DFT results

rock-salt cobaltous oxide (Fm-3m, no. 225), ε$_{biax}$ = +1.6% in the (110) plane | GGA-PBEsol (remark: not the ground state) | density of states N(E) averaged over approximately E$_{F}$ ± 0.2 eV: 1.874 states/eV per atom | mean carrier speed at the Fermi energy: 1.471 10⁵ m/s | spin polarization near the Fermi level: -68.10 % | largest local spin magnetic moment μ$_{spin}$: 2.355 Bohr magnetons | E$_{strain}$: -1.759 meV atom⁻¹ | ⟨σ$_{∥}$⟩ (tension positive): -0.985 GPa [experiment: unstrained CoO (rock salt, Fm-3m): ordered moment = 3.8 μB (for Co)]
Hf$_{3}$FeNi$_{2}$ (P4/mmm, no. 123) | GGA-PBEsol | ΔH$_{f}$: -0.41 eV atom⁻¹
CeIrAl$_{4}$Si$_{2}$ (P4/mmm, no. 123) | r²SCAN | spin polarization near the Fermi level: 59.18 % | largest local spin magnetic moment μ$_{spin}$: 0.883 Bohr magnetons [experiment: ordered moment = 1.41 μB (tetragonal KCu4S3 type, for Ce, 3.2 K, neutron powder diffraction)]
BaPO$_{3}$ (Fm-3m, no. 225) | LAK (remark: doubtful: it includes the strain energy of another functional's geometry) | ΔH$_{f}$: -2.01 eV atom⁻¹